Formula	Space group	System	Functional	Remark	Result	experimental value
Rb2CaZnF6	Fm-3m	-	SevenNet-l3i5+D3(BJ) (machine-learned potential)	-	shear modulus (Hill average) 30.42 GPa; Young's modulus (Hill average) 78.10 GPa; elastic constant C11 110.0 GPa; elastic constant C12 35.27 GPa; elastic constant C44 26.50 GPa; Poisson's ratio (Hill average) 0.284	-
cesium hexachloroniobate(V)	No. 166	-	PBEsol	-	computed smallest direct gap 2.120 eV	-
TaZnNO2	No. 140	-	DSH	-	computed band gap 1.33 eV	-
AlZr2Ti	No. 139	in the unit cell of ScZr2Al	PBEsol+DMFT	-	largest lasting moment of a d shell in the paramagnet 0.286 μB; largest instantaneous moment of a d shell 1.662 μB; mass enhancement of the quasiparticles 1.101	-
C49 zirconium disilicide	-	external pressure of 12 GPa	r²SCAN	-	volume 15.5 Å³ per atom	ZrSi2 (Cmcm) at ambient pressure: volume = 16.79 Å³/atom (diffraction)
Ga3PAs2	No. 156	uniaxial strain ∥ [0001]: +1.5%	LDA+SOC	-	computed smallest direct gap 0.428 eV	-
CoLuC2	No. 38	-	HSE06	doubtful	mean Fermi velocity 2.600 10⁵ m/s	-
Al2InSc2N5	No. 107	-	PET-OMAD-S (machine-learned potential)	-	elastic constant C44 150.0 GPa; Poisson's ratio (Hill average) 0.220; longitudinal speed of sound in a polycrystal 8.647 km/s; transverse speed of sound in a polycrystal 5.182 km/s; elastic Debye temperature 780.0 K	-
Ge2Sn5Si	No. 35	+3% biaxial strain parallel to (001), zero out-of-plane strain	GFN1-xTB (tight binding)	doubtful: it relaxed to a cell whose proportions differ from the given one's by over 8%; without LO-TO splitting	top optical phonon 343 cm⁻¹	-
Ga2LuYTe6	No. 8	-	r²SCAN+D3(BJ)-ATM	-	energy of formation -0.98 eV per atom	-
GaCuC4N4	No. 215	-	r²SCAN+D3(BJ)-ATM	-	mean electronic relative permittivity 2.796; long-wavelength refractive index (mean over directions) 1.672; birefringence (extraordinary less ordinary index) 0.000	-
NbTi7C4	No. 160	-	r²SCAN+SOC	-	volume 13.5 Å³ per atom	-
FePdOTe	No. 129	-	PBEsol	without LO-TO splitting	top optical phonon 563 cm⁻¹	-
Al2InP2As	No. 119	-	PET-OMAD-S (machine-learned potential)	-	shear modulus (Hill average) 34.42 GPa; Young's modulus (Hill average) 88.98 GPa; elastic constant C11 126.8 GPa; elastic constant C12 32.37 GPa; elastic constant C13 55.84 GPa; elastic constant C33 101.1 GPa	-
RbI2	I4/mmm	-	HSE06	-	volume 54.7 Å³ per atom	-
CuSrTeF	No. 129	-	PET-OMAD-S (machine-learned potential)	-	lowest optical phonon at the zone centre (negative if imaginary) 19.14 cm⁻¹	-
AlGaS2F2	Pm	-	RPA@r²SCAN	-	energy of mixing from GaSF and AlSF in the P3m1 structure -2.501 meV/atom	-
CaSrTe6	No. 81	-	HISS+SOC	-	computed band gap 1.46 eV	-
HfRu2Si	Fm-3m	-	r²SCAN	-	computed band gap 0.34 eV	-
silver aluminum selenide	No. 115	-	PET-OMAD-S (machine-learned potential)	-	mean lattice thermal conductivity at 300 K 1.760 W/(m K); lattice thermal conductivity across the c axis at 300 K 2.047 W/(m K); lattice thermal conductivity along the c axis at 300 K 1.186 W/(m K); mean lattice thermal conductivity at 300 K with a single isotope of each element 1.770 W/(m K)	-
trigonal selenium	No. 152	-3% (10-10) biaxial strain	r²SCAN+D3(BJ)	-	energy relative to the unstrained cell 7.015 meV/atom; mean in-plane stress, positive in tension -1.326 GPa	-
Hf2BiNaO6	No. 146	-	r²SCAN+D3(BJ)-ATM	doubtful: it includes the strain energy of another functional's geometry	energy of formation -2.90 eV per atom	-
LiAs3O8	No. 12	-	r²SCAN	doubtful	hole mass (harmonic mean over directions) 2.886 m_e	-
LaY2Si6	No. 191	-	r²SCAN	doubtful	density of states within about 0.2 eV of the Fermi level 0.496 states/eV per atom	-